Calculated properties

Calculations on Cd3S2Se [Cmc21] with GW (G0W0@r²SCAN) yield a calculated Eg of 2.01 eV.

Calculations on Ga4Mn [#229] (biaxially strained by +2% in the (111) plane) with rMS-RPBEl yield a calculated Eg of 0.00 eV. When unstrained Ga4Mn (Im-3m) is measured, the band gap is 0 eV (a metal, no gap).

With r2SCAN, we obtain for CsRbMg2Sb2 [P4mm] a hole effective mass (harmonic mean over directions) of 0.524 mₑ.

Calculations on AlInAg2Te2Se2 [#1] with r²SCAN50 yield a volume of 28.7 A^3/atom.

Calculations on Sr2NaO6I [#225] with HSE06 yield a calculated Eg of 4.78 eV.

With PET-MAD-S 1.6 (machine-learned potential), we obtain for MgCO3 [#150] (uniaxial [0001] strain of -2%) an isotropic average of the lattice thermal conductivity tensor at 300 K of 9.308 W/m·K, a κ_lat ⊥ c at 300 K of 9.918 W/m·K, a lattice contribution to the c-axis thermal conductivity at 300 K of 8.088 W/m·K and an isotropic average of the lattice thermal conductivity tensor at 300 K in the absence of isotopic disorder of 9.405 W/m·K. Experimentally, unstrained MgCO3 (magnesite, R-3c) has a thermal conductivity of 5.83 W/(m K) (polycrystal, 298 K, average over crystal orientations), a thermal conductivity of 5.84 W/(m K) (293 K) and a thermal conductivity of 5.83 W/(m K) (polycrystal, 298 K).

With PBEsol, we obtain for AlGaHg2 [#12] a bulk elastic modulus of 59 GPa.

Calculations on Zr2ZnN [#160] with r2SCAN yield a crystal density of 6.666 g/cm³, an avg. NN distance rNN of 2.429 angstrom, a lattice parameter a of 3.268 angstrom, a unit cell dimension c of 21.16 angstrom and an average nearest-neighbor distance at the 12-coordinate Zn site of 3.114 angstrom.

With GAM, we obtain for antifluorite Sr2Si a calculated Eg^dir of 0.310 eV.

Calculations on Cd4SSe3 [#6] (biaxially strained by -1.6% in the (001) plane) with LDA yield a strain energy per atom of 3.512 meV atom⁻¹ and an average in-plane stress (tensile positive) of -1.218 GPa.

Calculations on Sr2BaSiO5 [#69] with r²SCAN+D3(BJ) yield a CBM effective mass of 1.19 mₑ.

Calculations on Zn3S2Te [#119] (uniaxial [001] strain of -1%) with r²SCAN-L yield a volume of 22.3 A^3/atom.

With LDA, we obtain for Zn3HgSeTe3 [#38] a Voigt–Reuss–Hill shear modulus of 21.68 GPa, a polycrystalline Young's modulus (Hill) of 57.40 GPa, a Hill-averaged Poisson ratio of 0.324, a vL (polycrystal) of 3.585 km/s, a transverse acoustic velocity vT in polycrystalline form of 1.830 km/s and a Debye temperature from elastic wave velocities of 202.2 K.

Calculations on La4IrIn3 [Pmm2] with r2SCAN yield a crystal density of 7.410 g/cm³, an avg. NN distance rNN of 2.990 angstrom, a lattice parameter a of 4.580 angstrom, a b lattice parameter of 4.705 angstrom, a unit cell dimension c of 11.36 angstrom and an average nearest-neighbor distance at the 9-coordinate Ir site of 3.128 angstrom.

Calculations on Fe2Sr2OS2Cl2 [#139] with LDA yield an electronic density of states near the Fermi level (within about 0.2 eV) of 0.562 states/eV per atom, a degree of spin polarisation around EF of -69.93 % and a maximum local spin moment of 3.351 μB.

Calculations on CdSr2O3 [#139] with r2SCAN yield a calculated Eg of 2.02 eV.

With PET-MAD-S 1.6 (machine-learned potential), we obtain for SnCu4In [#216] a volume of 15.0 A^3/atom.

With HSE06, we obtain for Zn2La3Ba [#99] (remark: without LO-TO splitting) a maximum zone-center phonon frequency (no LO-TO splitting) of 125 1/cm.

With r2SCAN, we obtain for Pd3IrSc4 [#123] (remark: doubtful) an electronic density of states near the Fermi level (within about 0.2 eV) of 0.506 states/eV per atom.

With r2SCAN, we obtain for Pb3Sn3S4Se2 [P3m1] (+2% uniaxial strain along [0001]) a mean transverse strain ε_trans of -0.511 %.

Calculations on In2HgTe2 [P21/m] with r2SCAN yield a formation enthalpy of -0.27 eV atom⁻¹.

Calculations on Cu2Nb [#139] with BEEF-vdW (remark: without LO-TO splitting) yield a maximum zone-center phonon frequency (no LO-TO splitting) of 210 1/cm.

Calculations on La2ZnBaO5 [#71] with r²SCAN+D3(BJ)-ATM yield a minimum optical phonon frequency ω_min at the Γ point (imaginary modes negative) of -98.51 1/cm, a one-third of the trace of the high-frequency dielectric tensor of 4.415 and a n∞ (orientational average) of 2.101.

Calculations on C5H3ClN2O2 [#1] with optB88-vdW yield a volume of 10.8 A^3/atom. In the lab, it shows a volume of 11.50 Å³/atom (100 K, diffraction).